Computed values

ZrKCsF6 [P312, No. 149]; PBEsol; lowest ω_opt(Γ) (< 0 if imaginary) 30.91 1/cm; ⟨ε_∞⟩ 1.944; static refractive index n(0) averaged over directions 1.394; optical birefringence (extraordinary minus ordinary) -0.023
layered perovskite distrontium titanate, sheared by +1.2% between the [110] and [001] axes; r2SCAN; lowest ω_opt(Γ) (< 0 if imaginary) 117.4 1/cm; ⟨ε_∞⟩ 4.549; static refractive index n(0) averaged over directions 2.133 [measured: unstrained Sr2TiO4 (I4/mmm): electronic permittivity = 4.5 (powder, infrared reflectivity fit)]
Au2N2C2SO [Pm, No. 6], (001) in-plane biaxial strain of +1%; PET-OMat-S+D3(BJ) (machine-learned potential); lowest ω_opt(Γ) (< 0 if imaginary) 64.71 1/cm
Na3AsSe4 [I-42m, No. 121], lattice fixed to that of Na3SbSe4; PBEsol; lowest ω_opt(Γ) (< 0 if imaginary) 31.06 1/cm; ⟨ε_∞⟩ 4.283; static refractive index n(0) averaged over directions 2.070
hexagonal chromium disilicide; r2SCAN; lowest ω_opt(Γ) (< 0 if imaginary) 209.4 1/cm; lattice thermal conductivity at 300 K, averaged over x, y and z 27.98 W/m·K; lattice thermal conductivity κ_⊥ (normal to c) at 300 K 25.02 W/m·K; c-axis lattice thermal conductivity at 300 K 33.89 W/m·K; mean phonon thermal conductivity κ_ph at 300 K, excluding phonon-isotope scattering 29.89 W/m·K [measured: thermal conductivity = 6 W/(m K) (ceramic, 298 K, pressed and sintered), thermal conductivity = 10.5 W/(m K) (single crystal, in the basal plane, 300 K, less the electrons' part), thermal conductivity = 14.5 W/(m K) (single crystal, along c, 300 K, less the electrons' part)]
AlIn4PAs4 [Imm2, No. 44], at 4.5 GPa; HSE06; lowest ω_opt(Γ) (< 0 if imaginary) 44.66 1/cm
Sn2SiC [P3m1, No. 156], uniaxial [0001] strain of -1%; HSE06; lowest ω_opt(Γ) (< 0 if imaginary) 57.56 1/cm
wurtzite beryllium telluride, at 4 GPa; PET-OMat-S (machine-learned potential); lowest ω_opt(Γ) (< 0 if imaginary) 60.79 1/cm; lattice thermal conductivity at 300 K, averaged over x, y and z 73.12 W/m·K; lattice thermal conductivity κ_⊥ (normal to c) at 300 K 75.23 W/m·K; c-axis lattice thermal conductivity at 300 K 68.89 W/m·K; mean phonon thermal conductivity κ_ph at 300 K, excluding phonon-isotope scattering 122.2 W/m·K
MoTiS3Se [P3m1, No. 156], uniaxial [11-20] strain of +2.25%; r²SCAN+D3(BJ); lowest ω_opt(Γ) (< 0 if imaginary) 28.53 1/cm
SrAuAs [P-6m2], on the lattice of SrAuP; PBEsol; lowest ω_opt(Γ) (< 0 if imaginary) 45.12 1/cm
AlSr2O4 [I4/mmm, No. 139]; WC; lowest ω_opt(Γ) (< 0 if imaginary) 129.7 1/cm
Ga2In3As2Sb3 [R3m, No. 160]; PET-MAD-S 1.6+D3(BJ) (machine-learned potential); lowest ω_opt(Γ) (< 0 if imaginary) 30.07 1/cm; lattice thermal conductivity at 300 K, averaged over x, y and z 12.79 W/m·K; lattice thermal conductivity κ_⊥ (normal to c) at 300 K 13.99 W/m·K; mean phonon thermal conductivity κ_ph at 300 K, excluding phonon-isotope scattering 12.88 W/m·K
Al2In3AsSb4 [R3m, No. 160], -1.5% biaxial strain in (0001), no Poisson relaxation; SevenNet-l3i5 (machine-learned potential); lowest ω_opt(Γ) (< 0 if imaginary) 21.09 1/cm
Co3YB2 [P6/mmm, No. 191], at 5 GPa; HSEsol; lowest ω_opt(Γ) (< 0 if imaginary) 178.1 1/cm
VCu2MgTe4 [I-42m, No. 121]; r2SCAN; lowest ω_opt(Γ) (< 0 if imaginary) 52.29 1/cm
TaCu3S2Te2 [Cmm2, No. 35]; PET-OMat-S (machine-learned potential); lowest ω_opt(Γ) (< 0 if imaginary) 68.32 1/cm
Cs3K2AuSb2 [R-3m], +1.2% biaxial strain in the (0001) plane; PBEsol; lowest ω_opt(Γ) (< 0 if imaginary) 32.68 1/cm; ⟨ε_∞⟩ 7.404; static refractive index n(0) averaged over directions 2.721
Ni4Ca2B4ON [Cmmm, No. 65]; PBEsol; lowest ω_opt(Γ) (< 0 if imaginary) 148.6 1/cm
scandium sesquiselenide [R-3, No. 148]; r2SCAN; lowest ω_opt(Γ) (< 0 if imaginary) 97.66 1/cm; lattice thermal conductivity at 300 K, averaged over x, y and z 4.308 W/m·K; lattice thermal conductivity κ_⊥ (normal to c) at 300 K 4.749 W/m·K; c-axis lattice thermal conductivity at 300 K 3.424 W/m·K; mean phonon thermal conductivity κ_ph at 300 K, excluding phonon-isotope scattering 4.367 W/m·K
NbB4 [Immm, No. 71], lattice fixed to that of CrB4; PBEsol; lowest ω_opt(Γ) (< 0 if imaginary) 409.3 1/cm
Al7As5Sb2 [R3m, No. 160], at 1.5 GPa; r2SCAN; lowest ω_opt(Γ) (< 0 if imaginary) 37.02 1/cm
dibismuth triselenide [P-3m1, No. 164]; rVV10; lowest ω_opt(Γ) (< 0 if imaginary) 39.36 1/cm
GaScIn2N4 [Cmmm]; PBEsol; lowest ω_opt(Γ) (< 0 if imaginary) -34.59 1/cm
In4NP2As [Amm2, No. 38]; PET-OMAD-S (machine-learned potential); lowest ω_opt(Γ) (< 0 if imaginary) 34.25 1/cm
V3NbNi4 [I4/mmm, No. 139]; HSE06; lowest ω_opt(Γ) (< 0 if imaginary) 53.70 1/cm
V2W5Nb [I4/mmm, No. 139]; PET-OMAD-S (machine-learned potential); lowest ω_opt(Γ) (< 0 if imaginary) 134.8 1/cm
MnCo [Pmma], -0.5% biaxial strain in the (001) plane; HSE06; lowest ω_opt(Γ) (< 0 if imaginary) 162.6 1/cm
AlIrHfSr [F-43m, No. 216]; PET-OMat-S (machine-learned potential); lowest ω_opt(Γ) (< 0 if imaginary) 95.42 1/cm
ZnCdMg2Se4 [P-4m2, No. 115]; r2SCAN; lowest ω_opt(Γ) (< 0 if imaginary) 43.66 1/cm; lattice thermal conductivity at 300 K, averaged over x, y and z 7.541 W/m·K; lattice thermal conductivity κ_⊥ (normal to c) at 300 K 8.633 W/m·K; c-axis lattice thermal conductivity at 300 K 5.356 W/m·K; mean phonon thermal conductivity κ_ph at 300 K, excluding phonon-isotope scattering 7.890 W/m·K
MnTi3Mo2 [R-3m, No. 166], lattice fixed to that of Ta2Ti3Mn; HSEsol; lowest ω_opt(Γ) (< 0 if imaginary) 28.66 1/cm
delta′-dititanium nitride [I41/amd, No. 141], (100) in-plane biaxial strain of -2%; r2SCAN; lowest ω_opt(Γ) (< 0 if imaginary) 220.9 1/cm
Ba2SrGa2O6 [C2/m]; PBEsol; lowest ω_opt(Γ) (< 0 if imaginary) -51.54 1/cm